DFT results

Experimentally, MoP (P-6m2) has a volume of 14.35 Å³/atom (diffraction).
Task: estimate the DFT-r2SCAN result for MoP [P63/mmc].
Answer: average volume per atom 14.4 Å³ per atom

Q: What does DFT-PBEsol give for AlB2-type HfB2 [P6/mmm] ([0001] axis strained uniaxially by +3%)?
A: The density of electronic states g(E) within roughly 0.2 eV on either side of the Fermi level is 0.093 states/eV per atom, the energy relative to the unstrained structure is 10.96 meV atom⁻¹ and the applied uniaxial stress (σ > 0 for tension) is 12.13 GPa.

Q: What does rev-vdW-DF2 give for Ge3Si [P-4m2] ([001] axis strained uniaxially by -1%) (remark: doubtful: the gap is so narrow that the bands may be crossed or inverted)?
A: The calculated Eg^dir is 0.389 eV.

Task: estimate the PBE+U result for Ca2EuAl3Si3 [P63/mmc].
Answer: ΔHf -0.41 eV/atom

Q: What does DFT-r2SCAN give for RuNiGe2 [P2_1]?
A: The electronic DOS g(EF) is 0.126 states/eV per atom.

Q: What does DFT-PBEsol give for Mg2Zn2S3Se [P3m1] (+1.6% biaxial strain in the (0001) plane)?
A: The static dielectric constant κ is 8.4.

Q: What does WC give for CuGe3Te4 [Cmmm] (at 2 GPa)?
A: The density of electronic states g(E) within roughly 0.2 eV on either side of the Fermi level is 0.399 states/eV per atom.

In the lab, SrCl2 (Fm-3m) shows a formation enthalpy of -828.9 kJ/mol, or -2.864 eV/atom (cubic, 298 K).
Task: estimate the DFT-PBE result for fluorite-type SrCl2 [Fm-3m].
Answer: ΔHf -2.52 eV/atom

Q: What does DFT-PBEsol give for Cu7Al [R-3m]?
A: The unit-cell parameter a is 2.581 angstrom, the c-axis length is 49.16 angstrom, the D_calc is 8.287 g/cc, the avg. NN distance rNN is 2.526 angstrom, the shortest center-to-vertex distance in the Cu coordination polyhedron is 2.517 angstrom and the longest Cu bond length in the first coordination shell is 2.581 angstrom.

Q: What does RPBE give for CoPtAl6 [P-6m2]?
A: The average volume per atom is 15.5 Å³ per atom.

Task: estimate the DFT-PBE result for CO2 [P6_222].
Answer: calculated Eg^dir 6.033 eV

Q: What does PBEsol+D3 give for Al4Se3S [P3m1] ((0001)-plane biaxial strain: -1.5%, cell clamped out of plane)?
A: The calculated Eg^dir is 2.278 eV.

Q: What does DFT-PBE give for NbMoS2Se2 [P3m1] (biaxial ε∥ = -1.6%, (0001) plane)?
A: The density of electronic states g(E) within roughly 0.2 eV on either side of the Fermi level is 0.458 states/eV per atom.

Q: What does PBE+D3(BJ) give for Sn4S5Se3 [Pm] (Pm configuration, 50% heteroatomic pairs)?
A: The ΔHf is -0.46 eV/atom.

Q: What does PET-OMAD-S (machine-learned potential) give for HfTiC2 [Cm]?
A: The bulk modulus B is 246 GPa.

Measurements on unstrained AlCu (C2/m) find a volume of 14.03 Å³/atom (diffraction).
Q: What does EAM (force field) give for AlCu [P4/mmm] (-2.25% uniaxial strain along [110]) (remark: doubtful: it relaxed to a cell whose proportions differ from the given one's by over 8%)?
A: The average volume per atom is 12.6 Å³ per atom.